First-principles data

HSE06 hybrid DFT predicts that Zr2NbC2N [#139] has a density of states within about 0.2 eV of the Fermi energy of 0.243 states/eV per atom.
AM05 predicts that layered hexagonal MgMoN2 (external pressure of 3 GPa) has a cell volume per atom of 9.6 Å3/atom. Measurements on MgMoN2 (P63/mmc) at ambient pressure find a volume of 9.68 Å³/atom (298 K, diffraction).
LDA (VWN) predicts that WRuRhPt [Pmmm] has a density of states within about 0.2 eV of the Fermi energy of 0.827 states/eV per atom and an average Fermi velocity of 3.769 10⁵ m/s.
HSE06 hybrid DFT gives zinc-blende SiGe [#216] (+3.6% [001] uniaxial strain, lateral dimensions fixed) a min. optical phonon freq. at Γ (imag. as negative) of 407.1 1/cm.
MACE-MPA-0 (machine-learned potential) predicts that ZrNi4Cu [#216] has a min. optical phonon freq. at Γ (imag. as negative) of 107.3 1/cm.
rVV10 predicts that Mg4AsPN6 [#8] has a calculated Eg (direct) of 3.631 eV.
DFT (PBEsol) gives Pt4Mg3In5 [P-43m] (remark: doubtful) a density of states within about 0.4 eV of the Fermi energy of 0.430 states/eV per atom and a formation energy referenced to the Fm-3m phases of PtIn2 and PtMg2 of -32.56 meV per atom.
v2-sregTM gives NaAlS2 [C2/c] a conduction-band effective mass of 0.30 m₀.
PET-MAD-S 1.6 (machine-learned potential) gives Cu2In [#63] (remark: without LO-TO splitting) a top zone-centre optical mode of 204 1/cm.
r2SCAN meta-GGA gives Cd5HgS4Se2 [P3m1] a directionally averaged hole effective mass (harmonic mean) of 0.341 m₀.
N12 gives ZrAu [#129] a cell volume per atom of 19.5 Å3/atom.
r2SCAN meta-GGA gives CuInSn [#131] (in the unit cell of AuInSn) a bulk resistivity at room temperature of 13.3 μΩ cm.
r2SCAN meta-GGA predicts that zinc-blende CdO has a highest Γ-point phonon frequency of the simulation cell of 468.4 1/cm.
r2SCAN meta-GGA gives Ba2Se5S [C2] a calculated density of 4.524 g cm⁻³, an average nearest-neighbor distance ⟨dNN⟩ of 2.543 angstrom, a cell length a of 9.022 angstrom, a b of 7.831 angstrom, a length of lattice vector c of 7.289 angstrom and a β angle of the conventional unit cell of 90.17 degrees.
r2SCAN meta-GGA predicts that SnPb2ZnSeTe3 [#6] has a cell volume per atom of 32.4 Å3/atom.
GW (G₀W₀@r2SCAN) predicts that hexagonal BaBr2 [P-62m] (+3% uniaxial strain along [1-100]) has a calculated Eg of 6.01 eV.
r2SCAN meta-GGA gives MgSnF6 [#225] (external pressure of 16 GPa) a calculated Eg (direct) of 7.063 eV.
DFT (PBEsol) gives AuAlS2 [#122] (remark: without LO-TO splitting) a top zone-centre optical mode of 438 1/cm.
DFT (PBEsol) predicts that SrNiMn2 [R3m] (remark: not the ground state; without LO-TO splitting) has a top zone-centre optical mode of 277 1/cm.
MS0 predicts that BaSeWO6 [P3] has a calculated Eg of 3.54 eV.
r2SCAN meta-GGA predicts that chalcopyrite CuGaTe2 (-1.5% [110] uniaxial strain) has a min. optical phonon freq. at Γ (imag. as negative) of 59.39 1/cm.
MACE-MPA-0 (machine-learned potential) predicts that Ba3Ca5Cd2 [#1] has a bulk modulus B0 of 16 GPa.
DFT-LDA gives 4H-Ag [#194] (+2.4% [11-20] uniaxial strain) a min. optical phonon freq. at Γ (imag. as negative) of 52.08 1/cm.
r2SCAN+D3(BJ) predicts that LaHBrI [P63mc] has an enthalpy of formation of -1.85 eV per atom.
DFT (PBEsol) gives RbIF2 [#12] a cell volume per atom of 28.6 Å3/atom.
r2SCAN meta-GGA predicts that Nb2IrZn [#123] has a bulk resistivity × MFP, basal plane of 6.331 10⁻¹⁶ Ω m² and a ρλ along the c-axis of 15.07 10⁻¹⁶ Ω m².
HSE06+D3(BJ) gives Au2SnTe3 [#36] (remark: doubtful: the cells may differ in a second way, such as a distortion that only some of them made, so their differences needn't come from the stated change) a cell volume per atom of 30.9 Å3/atom.
HSE06 hybrid DFT gives TiOsGa2 [F-43m] (on the lattice of TiOsAl2) a calculated Eg of 0.00 eV.
HSE06 hybrid DFT gives FeSi [#221] (biaxially strained by -2% in the (110) plane) a calculated Eg of 0.00 eV. In experiments on unstrained FeSi (P213), the band gap is 0.06 eV (electrical transport).
PET-MAD-S 1.6 (machine-learned potential) predicts that Na2SnGeCl6 [#146] has an enthalpy of formation of -1.45 eV per atom.
PET-OMat-S (machine-learned potential) predicts that In3GaAlP5 [#8] (external pressure of 6 GPa) has a cell volume per atom of 22.2 Å3/atom.
HSE06 hybrid DFT predicts that AuCuZn4 [C2/m] has a cell volume per atom of 14.6 Å3/atom.